DFT results

cubic Pd13Te3 [Fd-3m, no. 227] was studied in HISS, where its density of states within about 0.4 eV of the Fermi level equals 0.373 states/eV per atom.

The (110) surface of Mg3Sc4Rh [P4/mmm] (9.2 Å film) was studied in hybrid DFT (HSE06) (remark: doubtful), where its magnetic moment equals 0.15 μB per atom.

Within DFT (LDA), In_Si in monoclinic GeSiZr3 [C2/m, no. 12] (1 in 6) is found to have a density of states within about 0.4 eV of the Fermi level of 0.742 states/eV per atom.

The (010) face of monoclinic Cs2SnTe4Zn2 [C2/m, no. 12] (6.7 Å film) was studied in hybrid DFT (HSE06), where its mean distance to the nearest neighbour equals 2.859 Å, its distance between the film's outermost nuclei equals 7.483 Å and its shortest distance between two atoms equals 2.505 Å.

Te_S (site 6 of 7) in monoclinic Mo3S7SeTi [Pm, no. 6] (1 in 28) was studied in r2SCAN+D3(BJ)-ATM, where its density of states within about 0.4 eV of the Fermi level equals 0.298 states/eV per atom.

The (100) face of monoclinic Ag3Au2Mg2 [C2/m, no. 12] (8.8 Å film) was studied in DFT (r2SCAN), where its work function equals 3.57 eV.

Within DFT (r2SCAN), the (110) surface of Ba4PtAg2 [C2/m] (4.5 Å film) is found to have a density of states within about 0.2 eV of the Fermi level of 0.863 states/eV per atom.

Within hybrid DFT (HSE06), Bi_Te (site 1 of 3) in monoclinic CdMg2Te3 [Cc, no. 9] (1 in 18) (remark: doubtful: it includes the strain energy of another functional's geometry) is found to have a substitution energy of 2.59 eV.

Within hybrid DFT (HSE06), orthorhombic Cr2InMo3V6 [Immm, no. 71] is found to have a formation energy of 0.12 eV per atom.

Within DFT (r2SCAN), the (10-10) face of hexagonal La3Mg3PdPt2 [P-62m, no. 189] (6.6 Å film) is found to have a surface energy of 1.06 J/m².

A neutral Rh vacancy in SrRhSn [P4/nmm] (24-atom cell, from the pure elements) was studied in DFT (r2SCAN), where its formation energy equals 1.02 eV.

Within hybrid DFT (HSE06), hexagonal Al2CaPd3 [P6/mmm, no. 191] is found to have a bulk modulus of 110 GPa.

Au_Co in CsCl-type CoSi [Pm-3m, no. 221] (12.5% Au) was studied in DFT (r2SCAN), where its density of states within about 0.4 eV of the Fermi level equals 0.541 states/eV per atom, its spin polarisation near the Fermi level equals -56.23 %, its net spin moment of the cell equals 4.963 μB and its largest spin moment on one atom equals 0.818 μB.

The (100) face of perovskite O3VY [Pnma, no. 62] (8.4 Å film) was studied in DFT (r2SCAN), where its largest spin moment on one atom equals 1.618 μB.

The (010) face of monoclinic NiS4V2 [C2/m, no. 12] (7.9 Å film) was studied in DFT (LDA), where its work function equals 5.23 eV.

A neutral N vacancy (next to 5 Cr and 1 Ta) in Ta2NbCr5N4 [P4mm] (48-atom cell) was studied in DFT (r2SCAN) (remark: doubtful), where its density of states within about 0.4 eV of the Fermi level equals 0.331 states/eV per atom, its spin polarisation near the Fermi level equals -10.36 %, its net spin moment of the cell equals 7.477 μB and its largest spin moment on one atom equals 2.833 μB.

Within DFT (PBEsol), V_Pd^{0} in tetragonal Au4Ba3Pd4 [I-42m, no. 121] (33-atom cell) (remark: doubtful: the average over energy may be far from the value at the Fermi level itself, and can even change the other way) is found to have a density of states within about 0.4 eV of the Fermi level of 0.251 states/eV per atom.

A neutral Rb vacancy (site 1 of 3) in Rb3BiF6 [R3] (30-atom cell) was studied in hybrid DFT (HSE06), where its mean outward shift of the defect site's first shell of neighbours equals 0.298 Å and its largest shift of a host atom equals 0.467 Å.

Au3AgBi2In2 [Pmmm] was studied in hybrid DFT (HSE06), where its volume equals 22.4 Å³ per atom.

TlIn4I5 [C2/m] was studied in DFT (PBEsol), where its calculated widest gap near the Fermi level equals 0.970 eV and its calculated gap between filled and empty levels equals 0.970 eV.

Within DFT (PBEsol), Nb_Hf (13-fold site) in tetragonal Hf4Pd [I4/mmm, no. 139] (1 in 20) is found to have a substitution energy of 0.61 eV.

When undoped AgInO2 (3-layer polytype, R-3m) is measured, the band gap is 2.05 eV (powder, diffuse reflectance). Within hybrid DFT (HSE06), Re_Ag in delafossite AgInO2 (1 in 7) is found to have a calculated widest gap near the Fermi level of 0.230 eV, a calculated gap between filled and empty levels of 0.230 eV and a net spin moment of the cell of 4 μB.

The (100) face of orthorhombic O5RbSr2Ta [Immm, no. 71] (8.0 Å film) was studied in hybrid DFT (HSE06), where its surface energy equals 0.76 J/m².

triclinic SSb2SeTe2 [P-1, no. 2] was studied in DFT (r2SCAN) (remark: doubtful: this method may have relaxed the cell to another structure than the given one), where its electron effective mass equals 0.31 electron masses.